formula, symmetry, functional, formation energy [eV/atom], measured
FeRuAl2, #225, LDA, -0.48, -
KPO2F2, P21/m, PBE, -2.50, -
CoTeO3 (cobalt tellurite), #148, r²SCAN+U, -1.23, -
LiH5TeO6, #7, r²SCAN+rVV10, -1.25, -
LiAlSn5, Imm2, r2SCAN, -0.09, -
Cs3Co2H9, #160, r2SCAN, -0.22, -
Bi2PtO2S2, #71, HSE06, -0.78, -
InVO4 (indium vanadate), #63, PBE, -2.05, -
GdOsIr, #74, r2SCAN, -0.53, -
Ti4MoBeTe2, #140, r2SCAN, -0.33, -
HoRuB2, #62, PBE, -0.62, -
CsLaS2, P63/mmc, r²SCAN+rVV10, -2.15, -
PbTaO4, #9, r²SCAN+rVV10, -2.34, -
KLi2GdN2, P-3m1, r2SCAN, -0.63, -
CsSb2, #12, HSEsol, -0.36, -
CeB8, #166, PBE, -0.16, -
CoO(OH) (cobalt oxyhydroxide), #31, r²SCAN+rVV10, -1.29, -
AgBiSnSe3, P3m1, HSEsol, -0.33, -
cubic rubidium lead trichloride, -, r²SCAN+rVV10, -1.73, -
Pd3In7, #229, PBE, -0.39, "formation enthalpy -430 kJ/mol (at 300 K, by direct drop calorimetry)"
CsAuBrCl2, I4/mmm, r²SCAN+rVV10, -1.21, -
Cd4SnBi4, I-4, r2SCAN, 0.13, -
V3Fe2Si3N, #193, PBEsol, -0.78, -
Ca6YIr2, #15, PBE, -0.35, -